As measured, bulk CuTe2Br (P21/c) has an optical gap of 1.2 eV (single crystal, 298 K, spectral reflectance). Within BLYP+D3(BJ), the (010) surface of CuTe2Br (P21/c) (9.6 Å film) is found to have a theoretical smallest valence-to-conduction band gap at the same k-point of 0.236 eV.
When bulk AgInSe2 (chalcopyrite, I-42d) is measured, the band gap is 1.24 eV (direct). the chalcopyrite silver indium selenide(110) surface (I4̄2d) (10.9 Å thick) was studied in DFT-PBE, where its theoretical smallest valence-to-conduction band gap at the same k-point equals 0.909 eV.
Experimentally, bulk SiO2 (P42/mnm) has an optical gap of 8.75 eV (single crystal, 290 K, optical absorption threshold). The (001) surface of alpha-cristobalite SiO2 (P41212) (7.1 Å film) was studied in DFT-HSE06, where its theoretical smallest valence-to-conduction band gap at the same k-point equals 5.280 eV.
Within PBE+D3(BJ), a free-standing 2D crystal of BiSbGa₂Te₆ (Pm) (N = 2 layers) is found to have a theoretical smallest valence-to-conduction band gap at the same k-point of 0.404 eV.